[DFT-PBEsol] ilmenite sodium antimonate (space group R-3), (0001) plane strained biaxially by +1%: strain normal to the (0001) plane = -0.598 %
[PBE+D3(BJ)] 2H-WSe2 (space group P63/mmc), +2% biaxial strain in the (0001) plane: lattice constant a = 3.343 Å, lattice constant c = 12.68 Å, density = 9.251 g/cm³, mean distance to the nearest neighbour = 2.546 Å, shortest distance from Se to its first shell of neighbours = 2.546 Å, longest distance from Se to its first shell of neighbours = 2.546 Å; vs measured: unstrained WSe2 (2H, P63/mmc): a = 3.286 Å; unstrained WSe2 (P63/mmc): density 9.32 g/cm³
[rev-vdW-DF2] calcium tin chloride (CaSnCl4) (space group P4/nmm), at p = 4 GPa: change in volume = -12.21 %
[BLYP] VOBr (vanadium(III) oxybromide), sheet, strained +0.75% along both in-plane axes: work function = 4.92 eV
[MACE-MPA-0 (machine-learned potential)] ZnSnSb2 (zinc tin antimonide) (space group I-42d), at p = 1 GPa (remark: without LO-TO splitting): highest zone-center phonon = 196 cm⁻¹
[DFT-PBE] ordered Ge0.5Sn0.5Se2, sheet: ionization energy = 5.82 eV
[MS2] Mo6PbS8 Chevrel phase (remark: doubtful): density of states within about 0.4 eV of the Fermi level = 0.467 states/eV per atom
[DFT (LDA)] MgCr2O4 (magnesium chromite) (space group Cmc21), +1% uniaxial strain parallel to [001]: calculated smallest direct gap = 1.069 eV; vs measured: MgCr2O4 (Fd-3m): optical gap 1.95 eV (nanostructure, diffuse reflectance)